formula; space group; case; method; remark; result; experiment
anti-NiAs-type NbN; -; -; SCAN; doubtful; avg. Fermi velocity v_F 4.589 10⁵ m/s; -
L1₁-ordered PtCu; -; +0.5% biaxial strain parallel to (0001); r2SCAN; -; "avg. Fermi velocity v_F 7.907 10⁵ m/s; strain-induced change in total energy 0.564 meV per atom; mean in-plane stress σ_∥ (positive = tensile) 1.850 GPa"; -
Ru; No. 194; -; r2SCAN; -; avg. Fermi velocity v_F 5.329 10⁵ m/s; -
alpha-Ta2C; -; -2% biaxial strain parallel to (0001); MS2; doubtful; avg. Fermi velocity v_F 4.115 10⁵ m/s; -
S2 Zr1; No. 225; -; WC; -; avg. Fermi velocity v_F 3.407 10⁵ m/s; -
Hf1 N1; No. 194; uniaxial strain ∥ [0001]: +3.6%; PBEsol; doubtful; avg. Fermi velocity v_F 5.164 10⁵ m/s; -
Cr1 N2 Ta1; No. 123; -; revTPSS; doubtful; avg. Fermi velocity v_F 6.126 10⁵ m/s; -
L12 LaSn3; No. 221; -; PBEsol; -; "avg. Fermi velocity v_F 6.297 10⁵ m/s; Hill shear modulus 33.16 GPa; Hill-averaged Young's modulus 84.88 GPa; elastic stiffness constant C11 94.85 GPa; elastic stiffness constant C12 48.97 GPa; elastic stiffness constant C44 42.44 GPa"; Young's modulus 64 GPa (nanoindentation), C11 70.5 GPa (295 K, inelastic neutron scattering), C12 42 GPa (295 K, inelastic neutron scattering), C44 33.5 GPa (295 K, inelastic neutron scattering)
EuCdSTe; R3m; -; SCAN; -; "avg. Fermi velocity v_F 1.266 10⁵ m/s; largest atomic spin magnetic moment 6.633 Bohr magnetons"; -
N1 Zr1; No. 194; uniaxial [0001] strain of +1%, laterally clamped; AM05; doubtful; avg. Fermi velocity v_F 4.728 10⁵ m/s; -
hcp La; -; -; PBEsol+SOC; -; avg. Fermi velocity v_F 3.492 10⁵ m/s; -
Eu1 Ge2; No. 191; -; PBE; -; "avg. Fermi velocity v_F 5.930 10⁵ m/s; largest atomic spin magnetic moment 6.992 Bohr magnetons"; -
dhcp Al; -; -; LDA; doubtful; avg. Fermi velocity v_F 12.89 10⁵ m/s; -
Cu1 Ti1; No. 123; -; LDA; -; "avg. Fermi velocity v_F 2.056 10⁵ m/s; largest atomic spin magnetic moment 0.245 Bohr magnetons"; -
1T-VTe2; -; -; PBE; doubtful; avg. Fermi velocity v_F 3.236 10⁵ m/s; -
Se; No. 55; -; LDA; doubtful; avg. Fermi velocity v_F 12.04 10⁵ m/s; -
Bi1 Ge1 Mg1 P1; No. 160; uniaxial strain ∥ [1-100]: +1.6%; PBE+D3(BJ); -; avg. Fermi velocity v_F 7.385 10⁵ m/s; -
Au1 Sb1 Se1 Te1; No. 160; -; r2SCAN; doubtful; avg. Fermi velocity v_F 8.888 10⁵ m/s; -
C1 Pb1 Sn1 V1; No. 25; -; LDA; doubtful; avg. Fermi velocity v_F 3.040 10⁵ m/s; -
Mo1 N1; No. 12; -; rev-vdW-DF2; -; "avg. Fermi velocity v_F 4.554 10⁵ m/s; energy relative to the P63/mmc phase 286.9 meV per atom"; -
Al1 Co1 Mn1 Si1; No. 216; uniaxial [111] strain of +1.5%, laterally clamped; r2SCAN; -; avg. Fermi velocity v_F 3.443 10⁵ m/s; -
HfMoN2; P-3m1; -; PBE; -; avg. Fermi velocity v_F 3.655 10⁵ m/s; -
Al1 Ni3; No. 225; -; r2SCAN; -; avg. Fermi velocity v_F 3.105 10⁵ m/s; -
ordered Ta0.5Nb0.5P; No. 156; -; r2SCAN; -; avg. Fermi velocity v_F 2.021 10⁵ m/s; -